Computed values

We ran r2SCAN on LuInF$_6$ (R$\bar{3}$, no. 148) and found that its volume is 17.7 Å³ per atom. When Li$_2$MgPt (F$\bar{4}$3m, no. 216) is calculated with PBE, the volume is 15.5 Å³ per atom. We ran r2SCAN on CaMg$_2$Au (Cmcm, no. 63) and found that its volume is 23.9 Å³ per atom. As measured, Nb3Au (Pm-3n) has a volume of 17.56 Å³/atom (diffraction). When Nb$_3$Au (Pm$\bar{3}$n, no. 223) is calculated with r2SCAN, the volume is 17.8 Å³ per atom. When ordered Na$_{0.5}$Li$_{0.5}$O (P6$_3$/mmc, no. 194) is calculated with r²SCAN+rVV10, the volume is 9.9 Å³ per atom. We ran r2SCAN on RbZn4As2P (P4/mmm) and found that its volume is 21.7 Å³ per atom. We ran r2SCAN on cubic Zn(CN)$_2$ (P$\bar{4}$3m, no. 215) and found that its volume is 20.4 Å³ per atom. When BeB$_2$O$_4$ (R$\bar{3}$, no. 148) is calculated with r2SCAN, the volume is 7.1 Å³ per atom. When LuScS3 (R3c) is calculated with r²SCAN+rVV10, the volume is 22.1 Å³ per atom. When ReO2 (Pbcn) is measured, the volume is 10.41 Å³/atom (diffraction). We ran r2SCAN on ReO$_2$ (C2/c, no. 15) and found that its volume is 11.0 Å³ per atom. As measured, YPt3 (Pm-3m) has a volume of 16.84 Å³/atom (diffraction). We ran PBEsol on AuCu3-type YPt$_3$ and found that its volume is 16.8 Å³ per atom. We ran r2SCAN on Y$_3$Rh$_3$Ga$_8$ (Immm, no. 71) and found that its volume is 17.8 Å³ per atom.